Calculated properties

Within GGA-PBEsol, Sc4GeO8 in #12 is found to have an effective mass of electrons of 0.82 m_e.

double perovskite barium calcium tungstate in #225 was studied in r²SCAN, where its calculated bandgap energy equals 2.95 eV. When Ba2CaWO6 (I4/m) is measured, the optical gap is 3.6 eV (at room temperature, from the onset of optical absorption).